First-principles data

crystal, symmetry, system, observed, method, incompressibility [GPa]
PtAgCu2, I-4m2, -, -, MACE-MPA-0 (machine-learned potential), 137
face-centered cubic Pd, -, -, bulk modulus = 189 GPa (fcc), DFT-PBEsol, 204
Si4GeC3, P-43m, -, -, DFT-PBEsol, 162
TiSiC2, P3m1, -, -, PET-MAD-S 1.6 (machine-learned potential), 188
rock-salt ScP, Fm-3m, -, -, DFT-r2SCAN, 102
AlB2-type ZrB2, P6/mmm, at 7.5 GPa, "ZrB2 (AlB2 type, P6/mmm) at ambient pressure: bulk modulus = 215 GPa", PET-OMAD-S (machine-learned potential), 243
α-Mg3Bi2, P-3m1, -, "bulk modulus = 37 GPa (trigonal CaAl2Si2-type, 300 K, equation of state fit to powder XRD)", DFT-PBEsol, 40
dhcp Ag, -, -, "Ag (fcc, Fm-3m): bulk modulus = 100 GPa", PET-OMAD-S (machine-learned potential), 113
ScSe, Fm-3m, on the lattice of ScS, -, DFT-PBEsol, 160
ZnTe, F-43m, at 3 GPa, ZnTe (F-43m) at ambient pressure: bulk modulus = 50 GPa, DFT-PBEsol, 65
AlSb, F-43m, -, bulk modulus = 58.2 GPa, DFT-PBEsol, 54
A15 V3Sn, Pm-3n, -, -, PET-OMAD-S (machine-learned potential), 164
Zr2HfCN2, P3m1, -, -, PET-OMAD-S (machine-learned potential), 233
wurtzite AlN, P63mc, -1% biaxial strain in the (0001) plane, "unstrained AlN (4-coordinated, P63mc): bulk modulus = 194 GPa", DFT-PBEsol, 213
Al2InAs3, P3m1, -, -, DFT-PBEsol, 66
Rh2AlCu3O6, C2/m, -, -, DFT-PBEsol, 184